Simulation summary

We ran LDA+U on I1 Ni1 O6 Rb1 in #149 and found that its volume is 14.7 Å³ per atom.
We ran GAM on Bi1 Mn1 Pd5 in #123 (parallel magnetic moments) and found that its volume is 18.8 Å³ per atom.
We ran DFT (PBEsol) on Y2ScGaN4 in Pmmm and found that its volume is 12.6 Å³ per atom.
Measurements on Al1 La1 O3 (Pm-3m) find a volume of 11.08 Å³/atom (diffraction). We ran DFT (r2SCAN) on Al1 La1 O3 in #156 and found that its volume is 13.5 Å³ per atom.
We ran MACE-MPA-0 (machine-learned potential) on Al7 Co5 in #38 and found that its volume is 12.8 Å³ per atom.
We ran DFT (PBEsol) on As1 In3 S3 in #8 (-2.25% equibiaxial strain in (010)) and found that its volume is 26.3 Å³ per atom.
In the lab, BaS (Fm-3m) shows a volume of 32.58 Å³/atom (diffraction). When BaS in Pm-3m is calculated with DFT (r2SCAN), the volume is 28.2 Å³ per atom.
When O in #139 (at a pressure of 2 GPa) is calculated with rev-vdW-DF2, the volume is 10.1 Å³ per atom.
When In1 Nb6 Sn1 in #200 is calculated with SevenNet-l3i5 (machine-learned potential), the volume is 19.0 Å³ per atom.
We ran SevenNet-0 (machine-learned potential) on B4 Co1 Fe7 in #38 (at a pressure of 12 GPa) and found that its volume is 8.5 Å³ per atom.
We ran DFT (PBEsol) on Ba2 Ca1 N2 in #139 and found that its volume is 25.0 Å³ per atom.
When CaPt6B2 in P6/mmm (at 3 GPa) is calculated with DFT (PBEsol), the volume is 15.9 Å³ per atom.
When L12 Cu3Al in Pm-3m is calculated with EAM (force field), the volume is 13.3 Å³ per atom.
Experiment gives Au1 Ca1 P1 (P63/mmc) a volume of 20.47 Å³/atom (diffraction). We ran DFT (r2SCAN) on Au1 Ca1 P1 in #187 and found that its volume is 20.8 Å³ per atom.
When ordered Ta0.5Nb1.5CoSi2 in #5 is calculated with DFT (PBEsol), the volume is 13.8 Å³ per atom.
When ordered Mg0.125Zn0.875O in #8 (-1.6% equibiaxial strain in (100)) is calculated with DFT (PBEsol), the volume is 11.7 Å³ per atom.